DFT results

AlB2N3 [Cm], +1% uniaxial strain along [001] by GW (G₀W₀@PBE) -> computed minimum direct band gap 4.741 eV
EuSnN₂ [P3m1, #156] by DFT-PBE -> magnetic moment 1.65 Bohr magnetons per atom
InAlN2 [Pna21] by DFT-PBEsol (remark: doubtful: it includes the strain energy of another functional's geometry) -> heat of formation -0.75 eV per atom
wurtzite GaN [P63mc], +1% uniaxial strain along [1-100] by GFN1-xTB (tight binding) -> cell volume per atom 13.0 Å³ per atom; vs measured: unstrained GaN (P63mc): volume 11.52 Å³/atom (diffraction)